Simulation summary

| compound | symmetry | system | functional | remark | result | measured |
|---|---|---|---|---|---|---|
| NaTa2Se6 | C2/m | - | r2SCAN | - | ρ 5.91 g cm⁻³; E_coh 4.38 eV atom⁻¹; total density of states (TDOS) at E_F 0.25 per eV per atom | - |
| Ni4O5 | #12 | - | r2SCAN | - | ρ 6.06 g cm⁻³; E_coh 4.72 eV atom⁻¹; total density of states (TDOS) at E_F 0.30 per eV per atom | - |
| TaNF | #12 | - | r2SCAN | - | ρ 8.44 g cm⁻³; decomposition energy (negative if stable) 273 meV atom⁻¹; E_coh 6.45 eV atom⁻¹; total density of states (TDOS) at E_F 0.28 per eV per atom | - |
| Rh2TiAl | #123 | - | r2SCAN | - | enthalpy of formation -0.99 eV atom⁻¹ | - |
| LiCu3O4 | Pm-3n | compare: mixture | PBEsol | - | PBEsol equilibrium volume 9.45 A^3/atom; PBEsol formation enthalpy ΔH_f at 0 K -0.879 eV atom⁻¹; PBEsol max. site moment 0.00 Bohr magnetons | - |
| Cs3VF6 | #87 | - | r2SCAN+rVV10 | - | shear modulus of elasticity 9 GPa; elastic modulus (E) 24 GPa | - |
| SrGaRuO5 | #15 | - | r2SCAN | - | volume 12.9 A^3/atom | - |
| 1:2 ordered perovskite barium calcium tantalate | - | - | r2SCAN | - | enthalpy of formation -3.35 eV atom⁻¹ | - |
| Na2Ta3W6H10 | #139 | - | r2SCAN | - | volume 11.1 A^3/atom | - |
| LuFeGa5 | #123 | - | r2SCAN | - | magnetization M 0.00 μB/atom | - |
| CaCdO2 | R-3m | - | r2SCANh | - | calculated minimum direct band gap 3.27 eV; ρ 5.77 g cm⁻³ | Cd0.5Ca0.5O (alloy, Fm-3m): optical gap = 2.83 eV |
| YAgAl | P-62m | - | r2SCAN | - | ρ 5.82 g cm⁻³; decomposition energy (negative if stable) 23 meV atom⁻¹; E_coh 3.97 eV atom⁻¹; total density of states (TDOS) at E_F 0.57 per eV per atom | - |
| EuCl2·2H2O | C2/m | - | r2SCAN+rVV10 | - | ρ 2.99 g cm⁻³; decomposition energy (negative if stable) 62 meV atom⁻¹; E_coh 3.85 eV atom⁻¹ | - |
| CrVTeBr3 | #46 | - | r2SCAN+U+rVV10 | - | magnetization M 1.00 μB/atom | - |
| CoPdHg8 | #221 | - | r2SCAN | - | highest magnetic moment on any atom 1.42 Bohr magnetons; magnetization 0.00 T; magnitude of the spin polarization at the Fermi level 0.0 %; energy of the lowest non-ferromagnetic order relative to the ferromagnetic state -68 meV per magnetic atom | - |
| TaV3Ru2B4 | #38 | - | r2SCAN | - | ρ 9.18 g cm⁻³; decomposition energy (negative if stable) 112 meV atom⁻¹; E_coh 6.59 eV atom⁻¹; total density of states (TDOS) at E_F 0.79 per eV per atom | - |
| Na3MnScO3F2 | #156 | - | r2SCAN+U | - | enthalpy of formation -2.84 eV atom⁻¹ | - |
| SiHTe | #148 | - | r2SCAN with spin-orbit coupling | - | valence-band-edge spin splitting calculated with r²SCAN 0.000 meV; r2SCAN Rashba coefficient α_R at the valence band maximum 0.00 eV Å; r2SCAN spin splitting at the conduction band minimum 0.000 meV; Rashba coupling strength α_R at the bottom of the conduction band in r2SCAN 0.00 eV Å; valence-band-edge valley splitting calculated with r²SCAN 0.000 meV | - |
| RbNiGeO4 | #11 | - | r2SCAN | - | enthalpy of formation -1.62 eV atom⁻¹ | - |
| CaB4O7 (calcium tetraborate) | #62 | - | r2SCAN | - | volume 8.1 A^3/atom | - |
| NiMnSnS4 | #10 | - | r2SCAN | the magnetic order is undecided | magnetization M 0.43 μB/atom | - |
| Ba2CrWO6 | I4/mmm | - | r2SCAN+U | - | highest magnetic moment on any atom 3.04 Bohr magnetons; magnetization 0.00 T; energy of the lowest non-ferromagnetic order relative to the ferromagnetic state -21.5 meV per magnetic atom | - |
| Hf7Ge2O18 | P321 | - | HSE06 | - | calculated band gap 5.52 eV | - |
| Cs2PdF4 | #139 | - | r2SCAN+rVV10 | - | ρ 4.48 g cm⁻³; decomposition energy (negative if stable) 8 meV atom⁻¹; E_coh 3.76 eV atom⁻¹ | - |